DFT results

crystal & symmetry & case & method & remark & result & observed \\
\hline
Ni$_{2}$PdZr$_{2}$ & - & thin (100)-oriented layer, slab thickness of about 10 Å, indexed in the ordered cell, Ni atoms nearest the surface replaced with Cu & PBEsol & - & density of states within about 0.2 eV of the Fermi energy 0.757 states/eV per atom & - \\
Ga2SbAs & Cmmm & - & PBEsol & - & energy relative to the composition-weighted average of GaAs and GaSb in their P42/mnm forms 14.69 meV/atom & - \\
CaCoLa$_{2}$O$_{6}$ & R-3, no. 148 & - & PBEsol+DMFT & - & highest long-lived on-site d-electron moment in the paramagnetic (PM) phase 1.005 μB; largest instantaneous d-shell moment m$_{inst}$ 1.542 μB & - \\
MoPt$_{2}$S$_{3}$Se$_{2}$Te & P1, no. 1 & - & HSE06 & - & computed E$_{g}$ 0.7 eV & - \\
Mn$_{2}$SiW & Cmmm, no. 65 & - & PBEsol & - & bulk modulus B$_{0}$ 290 GPa & - \\
ordered Nb$_{2}$Te$_{0.5}$S$_{2.5}$ & Cm, no. 8 & - & r2SCAN & doubtful: it includes the strain energy of another functional's geometry & energy relative to the composition-weighted average of Nb$_{2}$Te$_{3}$ and Nb$_{2}$S$_{3}$ in their C2/m forms 73.36 meV/atom & - \\
NOP & P3$_{2}$, no. 145 & substitutional C impurity at the N site (CN), 11.1% C doping & HISS & - & computed largest energy gap near the Fermi level 3.663 eV; computed HOMO-LUMO gap 3.101 eV; total magnetic moment per cell 1 μB; max. atomic spin moment m$_{s}$ 0.434 μB & - \\
CaMg$_{3}$ & P6$_{3}$/mmc, no. 194 & (10-11) slab, film thickness 11.8 Å & PBEsol & - & E$_{vac}$ − E$_{F}$ 3.5 eV & - \\
In$_{2}$PdZr & P4/mmm, no. 123 & (110) slab, film thickness 4.5 Å & r²SCAN+D3(BJ) & - & density of states within about 0.2 eV of the Fermi energy 0.959 states/eV per atom & - \\
NTa & P6$_{3}$/mmc, no. 194 & - & r²SCAN+D3(BJ)+SOC & - & atomic volume 10 Å^3/atom & volume = 9.89 Å³/atom (diffraction) \\
Ba3SiO5 & I4/mcm & Zn substituting for Si, 1 in 4 & TM & - & total magnetic moment per cell 2 μB; max. atomic spin moment m$_{s}$ 0.214 μB & - \\
Br$_{6}$Ga$_{2}$Ra & R3, no. 146 & - & HSE06+D3(BJ) & - & computed E$_{g}$ 4.2 eV & - \\
InMgPdTi & P4mm, no. 99 & substitutional Ge impurity at the In site (GeIn), 1 out of 8 & r2SCAN & - & energy of substitution 0.0 eV & - \\
In$_{4}$N$_{3}$P & P3m1, no. 156 & neutral P monovacancy (VP), 32-atom cell, chemical potentials of the pure elements & r2SCAN & - & ΔE$_{f}$ 0.4 eV & - \\
Au$_{4}$Mg$_{2}$PdZn & P4/mmm, no. 123 & neutral Pd-on-Au antisite defect (PdAu), 32-atom cell, chemical potentials of the pure elements & PBEsol & doubtful & ΔE$_{f}$ -0.3 eV & - \\
AuGaMg$_{2}$Sr & I4mm, no. 107 & (100) slab, film thickness 6.6 Å & TM & doubtful: it includes the strain energy of another functional's geometry & surface energy γ 1.0 J/m2 & - \\